[r²SCAN] NaBe4TaO7 in P63mc: elastic shear modulus = 126 GPa, Young's modulus (Y) = 314 GPa
[r²SCAN] WMoPt4 in Pmmm, (111) surface: surface energy σ = 2.50 J/m²
[RPBE] SrLa₂Y₅NiBi₆S₂(101̄16) surface in R3m: RPBE adsorption energy of OH = -1.37 eV, RPBE adsorption energy of CO = -1.58 eV, difference in adsorption energies ΔΔE_ads(OH − CO) at the RPBE level = 0.20 eV
[r²SCAN] FeB-type YCu in Pnma: bulk modulus B0 = 72 GPa; vs lab value: YCu (Pm-3m): bulk modulus = 70.1 GPa (single crystal, from measured single-crystal elastic constants)
[r²SCAN] LiTi₃O₄ in Amm2: atomic volume = 9.2 Å³ per atom
[r²SCAN] BaAg₃ZnTa₃O₁₂(022̄1) surface in R3̄: surface energy σ = 0.85 J/m²
[r²SCAN] Zn₁₂Sn₅Si₇N₂₄ in P1: atomic volume = 11.5 Å³ per atom
[r²SCAN] TiAu₁₂(110) surface in Im3̄: surface energy σ = 0.93 J/m²